Simulation summary

According to r2SCAN meta-GGA, Ti₆RuBi [#200] (at 6 GPa) has a volume of 16.3 Å³ per atom.

At the DFT (PBEsol) level, Hg₄SSe₃ [#38] shows a volume of 28.1 Å³ per atom.

At the HSE06 hybrid DFT level, SrTiH4 [R-3m] shows a volume of 10.5 Å³ per atom.

According to MACE-MPA-0 (machine-learned potential), Ba₂In₅Al₃ [#115] (+0.75% biaxial strain in the (001) plane) has a volume of 28.4 Å³ per atom.

According to DFT-LDA, Nb₃B₂ [#127] has a volume of 12.2 Å³ per atom.

At the MACE-MPA-0 (machine-learned potential) level, CsPbInBr5Cl [P1] (at 1.5 GPa) shows a volume of 33.3 Å³ per atom.

According to r2SCAN meta-GGA, In2ZnN [Cmcm] (-1.5% uniaxial strain along [100]) has a volume of 16.8 Å³ per atom.

According to HSE06+D3, rhombohedral dibismuth triselenide (+0.5% uniaxial strain along [11-20]) has a volume of 29.2 Å³ per atom. When unstrained Bi2Se3 (R-3m) is measured, the volume is 28.38 Å³/atom (diffraction).

According to r2SCAN+D3(BJ), TaMo3Se6Te2 [P3m1] has a volume of 22.0 Å³ per atom.

At the DFT (PBEsol) level, K₂SeCl₄I₂ [#139] shows a volume of 30.9 Å³ per atom.

At the r2SCAN meta-GGA level, In₃AlSb₄ [#42] shows a volume of 33.6 Å³ per atom.

According to HSE06 hybrid DFT, Sc₆Ru₃Au₂ [#71] has a volume of 18.4 Å³ per atom.

According to rev-vdW-DF2, HgSnSeTe [#186] (at 4.5 GPa) has a volume of 28.7 Å³ per atom.

At the MS-B86bl level, MgZrPdHg [#216] shows a volume of 18.9 Å³ per atom.

At the PET-OMat-S (machine-learned potential) level, PuOs2Ge2 [I4/mmm] shows a volume of 18.2 Å³ per atom.

At the DFT (PBEsol) level, Na₂CN₂ (sodium carbodiimide) [#12] (+2% biaxial strain in the (001) plane) shows a volume of 13.1 Å³ per atom.

According to DFT (PBEsol), LaYIr₂Zn [#59] (at 4.5 GPa) has a volume of 19.7 Å³ per atom.

According to DFT (PBEsol), PuNTe [#129] (+1% biaxial strain in the (001) plane) has a volume of 18.4 Å³ per atom.

At the rev-vdW-DF2 level, Ga₄TeSe₃ [#8] (+0.8% uniaxial strain along [010]) shows a volume of 26.7 Å³ per atom.

According to DFT (PBEsol), Fe₃AlSn₂ [#191] has a volume of 16.2 Å³ per atom.

According to HSE06+D3, Br (elemental bromine) [#64] (at 4 GPa) has a volume of 26.8 Å³ per atom. Measurements on Br (Cmce) at ambient pressure find a volume of 33.99 Å³/atom (250 K, diffraction).

At the r2SCAN meta-GGA level, SrVSbO₆ [#2] (P-1 order with 33% unlike pairs) shows a volume of 14.0 Å³ per atom.

According to HSE06 hybrid DFT, CdGePAs [#7] has a volume of 23.8 Å³ per atom.

At the HSE06 hybrid DFT level, Ni₈AuInSn₂ [#156] (at 16 GPa) shows a volume of 12.3 Å³ per atom.

According to MACE-MPA-0 (machine-learned potential), Nb₄W₂CoAl [#166] has a volume of 16.2 Å³ per atom.

According to DFT (PBEsol), Mn₅Pd [#189] has a volume of 11.0 Å³ per atom.

According to DFT (PBEsol), Li3ClI2 [Imm2] has a volume of 27.8 Å³ per atom.

At the HSE06 hybrid DFT level, Sr4As2ClBr [Cmmm] (P2/m order with 62% unlike pairs) shows a volume of 31.2 Å³ per atom.

According to r2SCAN meta-GGA, Mg₄Hg₄S₇Se [#156] has a volume of 24.8 Å³ per atom.

At the optB88-vdW level, C₆H₁₀O₃ [#145] (at 8 GPa) shows a volume of 6.5 Å³ per atom. Measurements on C6H10O3 (P32) at ambient pressure find a volume of 8.81 Å³/atom (180 K, diffraction).

According to DFT (PBEsol), Y2Pt4In3 [P-3m1] (remark: doubtful: it relaxed to a cell whose proportions differ from the given one's by over 8%) has a volume of 19.5 Å³ per atom.

At the optB88-vdW level, BaPbRuGe2 [I4mm] shows a volume of 24.9 Å³ per atom.